Au2GeS3 in Fdd2 by PET-OMat-S (machine-learned potential) -> volume per atom 23.4 Å³/atom
HfZrSnS6 in P3m1 by PET-OMat-S+D3(BJ) (machine-learned potential) -> volume per atom 22.0 Å³/atom
NaBiO2 in P4mm by PET-MAD-S 1.6+D3(BJ) (machine-learned potential) -> volume per atom 15.3 Å³/atom [expt.: NaBiO2 (C2/c): volume 15.60 Å³/atom (diffraction)]
LaNiZn in P-62m by SevenNet-0 (machine-learned potential) -> volume per atom 19.9 Å³/atom
SmBCO (samarium barium copper oxide), -2% (001) biaxial strain by PBEsol -> volume per atom 12.8 Å³/atom [expt.: unstrained Ba2SmCu3O7 (Pmmm): volume 13.57 Å³/atom (diffraction)]
potassium hexafluorohafnate in C2/c, -1% (001) biaxial strain by PBEsol -> volume per atom 13.9 Å³/atom
Ba3NiIrO6 in R-3c by PBE+U -> volume per atom 15.6 Å³/atom
A15 vanadium-gallium, treated as non-magnetic by r²SCAN -> volume per atom 13.5 Å³/atom
MoTaS4 in P-6m2 by PBE+D3(BJ) -> volume per atom 18.0 Å³/atom
Cu3CoSb2 in P4mm by MACE-MPA-0 (machine-learned potential) -> volume per atom 15.6 Å³/atom
Ni6GeSi in P4/mmm, -1% uniaxial strain along [001] by PET-OMat-S (machine-learned potential) -> volume per atom 11.0 Å³/atom
PbSnCl4 in C2/m by rev-vdW-DF2 -> volume per atom 29.6 Å³/atom